{"formula": "Rh₄CuAl₅", "sg": "P4/mmm", "xc": "PBEsol", "reflectance at 589 nm [%]": 55.18, "real part of the complex refractive index at 589 nm": 2.310, "k at 589 nm": 3.108, "real part of the complex refractive index at 193 nm": 1.903, "k at 193 nm": 1.856}
{"formula": "CuScBrI₃", "sg": "P1", "xc": "r2SCAN+rVV10", "heat of formation [eV/atom]": -1.29}
{"formula": "PbZrO3", "sg": "R-3c", "xc": "WC", "me* [m₀]": 0.39}
{"formula": "BaRh₂S₆", "sg": "P-31m", "xc": "PBEsol", "calculated band gap [eV]": 0.00}
{"formula": "SrPtCuZn", "sg": "R3m", "xc": "vdW-DF-cx", "density of states within about 0.2 eV of the Fermi energy [states/eV per atom]": 0.357, "⟨vF⟩ [10⁵ m/s]": 6.237}
{"formula": "Sr₄As₂ClBr", "sg": "Imma", "xc": "r2SCAN", "me* [m₀]": 0.40}
{"formula": "V3Mn2ReCo3Pt3", "sg": "P-1", "xc": "optPBE-vdW", "remark": "doubtful", "density of states within about 0.4 eV of the Fermi energy [states/eV per atom]": 0.837, "degree of spin polarisation around EF [%]": -2.14, "largest atomic spin magnetic moment [μB]": 2.134}
{"formula": "RhBiSe", "sg": "P2₁3", "case": "under an applied pressure of 3 GPa", "xc": "HSE06", "volume per atom [Å³ per atom]": 20.3}
{"formula": "CClAs", "sg": "I4mm", "case": "under an applied pressure of 1.5 GPa", "xc": "LDA", "calculated Eg (direct) [eV]": 2.550}
{"formula": "ThSi2-type yttrium disilicide", "sg": "I4₁/amd", "case": "(110)-plane biaxial strain: +0.5%", "xc": "SevenNet-l3i5 (machine-learned potential)", "volume per atom [Å³ per atom]": 19.5, "experimental value": "unstrained YSi2 (P6/mmm): volume = 17.53 Å³/atom (diffraction)"}
{"formula": "BaAg2SiO3Se", "sg": "Cmm2", "case": "-1% biaxial strain in the (100) plane", "xc": "HSE06", "unit-cell parameter a [Å]": 8.024, "unit-cell parameter b [Å]": 9.268, "c-axis lattice parameter [Å]": 7.785, "density ρ [g cm⁻³]": 5.830, "⟨dNN⟩ [Å]": 2.036, "shortest Ba–X distance (X in the first shell) [Å]": 2.685}
{"formula": "K₄CuCl₅", "sg": "R3m", "xc": "PBEsol", "heat of formation [eV/atom]": -1.50}
{"formula": "V3Ag", "sg": "Pm-3m", "xc": "LDA (VWN)", "density of states within about 0.2 eV of the Fermi energy [states/eV per atom]": 1.690, "⟨vF⟩ [10⁵ m/s]": 2.379}
{"formula": "In2Ti2O7", "sg": "C2/m", "xc": "vdW-DF", "lowest zone-center optical phonon frequency (negative if imaginary) [cm^-1]": 104.2}
{"formula": "LaYAl₂O₆", "sg": "Imm2", "xc": "MACE-MPA-0 (machine-learned potential)", "remark": "without LO-TO splitting", "highest optical phonon frequency at Γ [cm^-1]": 725}
{"formula": "Zr3VO", "sg": "Cmcm", "case": "spins alternating (001) planes", "xc": "HSE06", "largest atomic spin magnetic moment [μB]": 2.207}
{"formula": "C₈H₁₂N₄", "sg": "P-1", "case": "under uniaxial strain of +1.2% in the [001] direction", "xc": "r2SCAN+D3(BJ)", "remark": "doubtful", "hole effective mass (harmonic mean over directions) [m₀]": 7.906}
{"formula": "RuRh₂In₃", "sg": "I4/mmm", "case": "(001)-plane biaxial strain: +1.5%", "xc": "PET-MAD-S 1.6 (machine-learned potential)", "volume per atom [Å³ per atom]": 16.8}
{"formula": "Cd₇STe₆", "sg": "I-4m2", "xc": "mBEEF", "remark": "doubtful: it includes the strain energy of another functional's geometry", "heat of formation [eV/atom]": -0.57}
{"formula": "CeMnNiGe₂", "sg": "I-4m2", "xc": "MS-PBEl", "calculated band gap [eV]": 0.00}
{"formula": "ZrAu₃", "sg": "Pmmn", "xc": "EAM (force field)", "remark": "doubtful: it relaxed to a cell whose proportions differ from the given one's by over 8%", "compression modulus [GPa]": 139}
{"formula": "γ-selenium dioxide", "case": "(001)-plane biaxial strain: -2%", "xc": "PET-OMat-S+D3(BJ) (machine-learned potential)", "volume per atom [Å³ per atom]": 14.4, "experimental value": "unstrained SeO2 (P42/mbc): volume = 14.65 Å³/atom (173 K, diffraction)"}
{"formula": "Mo₂O₂ICl₇", "sg": "P1", "case": "(100)-plane biaxial strain: +1.5%", "xc": "r2SCAN+rVV10", "ΔE vs. the undeformed cell [meV/atom]": 1.025, "avg. in-plane stress (+ = tension) [GPa]": 0.566}
{"formula": "C₆H₄Br₂O₂Se", "sg": "Pc", "case": "under an applied pressure of 2 GPa", "xc": "r2SCAN+D3(BJ)", "volume per atom [Å³ per atom]": 12.3, "experimental value": "C6H4Br2O2Se (Pc) at ambient pressure: volume = 13.96 Å³/atom (120 K, diffraction)"}